DFT results

Within PET-OMat-S (machine-learned potential), MnCu2Ag2ZnAl2 in P4mm, No. 99 (1 + 1 superlattice) is found to have a G_H of 34.14 GPa, an aggregate Young's modulus Y (VRH) of 92.45 GPa, a highest Γ-point phonon frequency of the simulation cell of 259.5 cm⁻¹, a Voigt-Reuss-Hill Poisson ratio ν_VRH of 0.354, a v_L (polycrystal) of 4.542 km/s and a transverse wave speed c_T in a polycrystalline solid of 2.159 km/s. Within r2SCAN, HfMn2Co2Zn in P-4m2 (2 + 2 superlattice) (remark: doubtful) is found to have a G_H of 57.82 GPa, an aggregate Young's modulus Y (VRH) of 132.0 GPa, a Voigt-Reuss-Hill Poisson ratio ν_VRH of 0.142, a v_L (polycrystal) of 3.840 km/s, a transverse wave speed c_T in a polycrystalline solid of 2.481 km/s and an elastic Debye temperature θ_D of 337.2 K. Within MACE-MPA-0 (machine-learned potential), SrEuCa2Mg2P2As2 in Cm, No. 8 (1 + 1 superlattice) is found to have a G_H of 29.18 GPa, an aggregate Young's modulus Y (VRH) of 72.49 GPa, a highest Γ-point phonon frequency of the simulation cell of 306.9 cm⁻¹, a Voigt-Reuss-Hill Poisson ratio ν_VRH of 0.242, a v_L (polycrystal) of 4.771 km/s and a transverse wave speed c_T in a polycrystalline solid of 2.782 km/s. Within PBEsol, CaAsH in R3m, No. 160 is found to have a G_H of 25.21 GPa, an aggregate Young's modulus Y (VRH) of 63.19 GPa, an elastic modulus C11 of 75.52 GPa, an elastic modulus C12 of 30.00 GPa, an elastic modulus C13 of 25.03 GPa and an elastic modulus C33 of 73.47 GPa. ordered HgSe0.5S0.5 in P-4m2, No. 115 (3 + 3 superlattice) was studied in PBEsol, where its G_H equals 14.86 GPa, its aggregate Young's modulus Y (VRH) equals 40.92 GPa, its Voigt-Reuss-Hill Poisson ratio ν_VRH equals 0.377, its v_L (polycrystal) equals 3.105 km/s, its transverse wave speed c_T in a polycrystalline solid equals 1.379 km/s and its elastic Debye temperature θ_D equals 154.0 K. Within PET-OMAD-S (machine-learned potential), Zr6CN in P312, No. 149 is found to have a G_H of 59.19 GPa, an aggregate Young's modulus Y (VRH) of 152.9 GPa, an elastic modulus C11 of 199.7 GPa, an elastic modulus C12 of 88.54 GPa, an elastic modulus C13 of 79.51 GPa and an elastic modulus C33 of 209.0 GPa. In the lab, MgO (Fm-3m) shows a shear modulus of 128 GPa. In the lab, MgO (rock-salt, Fm-3m) shows a Young's modulus of 300 GPa. Within PBEsol, wurtzite magnesium oxide is found to have a G_H of 41.29 GPa, an aggregate Young's modulus Y (VRH) of 110.3 GPa, an elastic modulus C11 of 190.9 GPa, an elastic modulus C12 of 101.9 GPa, an elastic modulus C13 of 97.00 GPa and an elastic modulus C33 of 106.0 GPa. In experiments on CuInSe2 (I-42d), the shear modulus is 21.81 GPa (polycrystal, 295 K, from pulse-echo speeds of sound). In experiments on CuInSe2 (chalcopyrite, I-42d), the Young's modulus is 68.8 GPa (ultrasound). Within PBEsol, CuInSe2 in P-4m2 is found to have a G_H of 22.53 GPa, an aggregate Young's modulus Y (VRH) of 60.45 GPa, an elastic modulus C11 of 101.3 GPa, an elastic modulus C12 of 35.71 GPa, an elastic modulus C13 of 54.16 GPa and an elastic modulus C33 of 81.34 GPa. Within SevenNet-l3i5 (machine-learned potential), YNi2In in Pmma, No. 51 is found to have a G_H of 26.69 GPa, an aggregate Young's modulus Y (VRH) of 72.68 GPa, a Voigt-Reuss-Hill Poisson ratio ν_VRH of 0.361, a v_L (polycrystal) of 4.091 km/s, a transverse wave speed c_T in a polycrystalline solid of 1.906 km/s and an elastic Debye temperature θ_D of 243.2 K. Within MACE-MPA-0 (machine-learned potential), ordered Si0.5Sn0.25Ge0.25 in P-4m2, No. 115 (3 + 3 superlattice) is found to have a G_H of 30.31 GPa, an aggregate Young's modulus Y (VRH) of 79.36 GPa, a Voigt-Reuss-Hill Poisson ratio ν_VRH of 0.309, a theoretical Vickers hardness (H_v, empirical model) of 4.577 GPa, a v_L (polycrystal) of 5.115 km/s and a transverse wave speed c_T in a polycrystalline solid of 2.688 km/s. Within PET-OMat-S (machine-learned potential), Ti4MnCr in Cmme, No. 67 (2 + 2 superlattice) is found to have a G_H of 23.08 GPa, an aggregate Young's modulus Y (VRH) of 65.21 GPa, a Voigt-Reuss-Hill Poisson ratio ν_VRH of 0.413, a v_L (polycrystal) of 5.295 km/s, a transverse wave speed c_T in a polycrystalline solid of 2.041 km/s and an elastic Debye temperature θ_D of 280.0 K. Within MACE-MPA-0 (machine-learned potential), HfZrCu2Ga2 in P-3m1 (1 + 1 superlattice) is found to have a G_H of 70.76 GPa, an aggregate Young's modulus Y (VRH) of 176.2 GPa, a highest Γ-point phonon frequency of the simulation cell of 230.4 cm⁻¹, a Voigt-Reuss-Hill Poisson ratio ν_VRH of 0.245, a v_L (polycrystal) of 4.813 km/s and a transverse wave speed c_T in a polycrystalline solid of 2.796 km/s. Within PET-OMat-S (machine-learned potential), MoWCr2Ni2 in Pmma (2 + 2 superlattice) is found to have a G_H of 101.2 GPa, an aggregate Young's modulus Y (VRH) of 266.6 GPa, a Voigt-Reuss-Hill Poisson ratio ν_VRH of 0.317, a v_L (polycrystal) of 5.856 km/s, a transverse wave speed c_T in a polycrystalline solid of 3.034 km/s and an elastic Debye temperature θ_D of 434.4 K. Within optB86b-vdW, ordered Mg0.5Zn0.5O in P3m1, No. 156 (1 + 1 superlattice) is found to have a G_H of 43.13 GPa, an aggregate Young's modulus Y (VRH) of 116.4 GPa, a Voigt-Reuss-Hill Poisson ratio ν_VRH of 0.349, a v_L (polycrystal) of 6.661 km/s, a transverse wave speed c_T in a polycrystalline solid of 3.205 km/s and an elastic Debye temperature θ_D of 468.1 K. Within PET-OMat-S (machine-learned potential), Ta2Mo2CoIrRh2 in Pmmm, No. 47 (1 + 1 superlattice) is found to have a G_H of 97.16 GPa, an aggregate Young's modulus Y (VRH) of 257.7 GPa, a Voigt-Reuss-Hill Poisson ratio ν_VRH of 0.326, a v_L (polycrystal) of 5.182 km/s, a transverse wave speed c_T in a polycrystalline solid of 2.631 km/s and an elastic Debye temperature θ_D of 356.4 K. Within PET-MAD-S 1.6 (machine-learned potential), Nb2W2C3 in C2/m, No. 12 is found to have a G_H of 124.0 GPa, an aggregate Young's modulus Y (VRH) of 324.6 GPa, a highest Γ-point phonon frequency of the simulation cell of 697.7 cm⁻¹, a Voigt-Reuss-Hill Poisson ratio ν_VRH of 0.309, a v_L (polycrystal) of 6.155 km/s and a transverse wave speed c_T in a polycrystalline solid of 3.237 km/s.